Computed values

[r2SCAN meta-GGA] Nb₅Mg₂O₉ (No. 123): volume = 12.5 Å³ per atom
[optB86b-vdW] SrCaPb (Pnma): volume = 34.9 Å³ per atom [measured: volume 35.84 Å³/atom (diffraction)]
[r2SCAN meta-GGA] Ta₅Ge₂As (No. 140): volume = 16.4 Å³ per atom
[r2SCAN meta-GGA] Bi₂ThGd (No. 166): volume = 33.3 Å³ per atom
[r2SCAN meta-GGA] AuLi₂Ge (No. 216): volume = 14.7 Å³ per atom [measured: volume 14.68 Å³/atom (diffraction)]
[r2SCAN+rVV10] thallium(I) tetrafluoroborate (No. 62): volume = 14.7 Å³ per atom [measured: volume 16.96 Å³/atom (diffraction)]
[r2SCAN meta-GGA] ZnPt₅As (No. 123): volume = 15.7 Å³ per atom
[r2SCAN meta-GGA] SrGa2Te4 (Cccm): volume = 33.8 Å³ per atom [measured: volume 32.54 Å³/atom (diffraction)]
[DFT (PBEsol)] Tb2Os2Ge2B (C2/m): volume = 17.6 Å³ per atom
[HSE06+D3] DyAsTe (No. 62): volume = 23.5 Å³ per atom [measured: volume 24.71 Å³/atom (153 K, diffraction)]
[r2SCAN meta-GGA] CaAg6Si2 (P4/mmm): volume = 18.3 Å³ per atom
[r2SCAN+U] CeNiB₂O₆ (No. 148): volume = 10.6 Å³ per atom
[HSE06 hybrid DFT] Ta₆Ca₄O₁₉ (No. 197): volume = 13.7 Å³ per atom
[HSE06 hybrid DFT] clinopyroxene ZnCaGe₂O₆: volume = 12.1 Å³ per atom [measured: volume 12.01 Å³/atom (298 K, diffraction)]
[r2SCAN meta-GGA] Sc₂YS₄ (No. 12): volume = 21.6 Å³ per atom
[r2SCAN+rVV10] Zr₃Hf₂N₄ (No. 164): volume = 13.2 Å³ per atom
[r2SCAN meta-GGA] Ga₁₆Ru₇Sc₆ (No. 225): volume = 16.2 Å³ per atom
[r2SCAN meta-GGA] Al₄Mo₂Er (No. 139): volume = 17.0 Å³ per atom
[r2SCAN+U+rVV10] beta-platinum(IV) oxide, no spin: volume = 10.6 Å³ per atom
[r2SCAN meta-GGA] MnAl2 (Immm), no spin: volume = 12.9 Å³ per atom
[r2SCAN meta-GGA] WO₉S₂ (No. 14): volume = 14.6 Å³ per atom [measured: volume 13.77 Å³/atom (153 K, diffraction)]
[r2SCAN meta-GGA] SrRu2As2 (I4/mmm): volume = 19.9 Å³ per atom
[r2SCAN+rVV10] FeTb₂Si₂ (No. 12): volume = 19.4 Å³ per atom [measured: volume 19.24 Å³/atom (diffraction)]
[HSE06 hybrid DFT] Li3BN2 (P42/mnm): volume = 9.2 Å³ per atom [measured: volume 9.45 Å³/atom (diffraction)]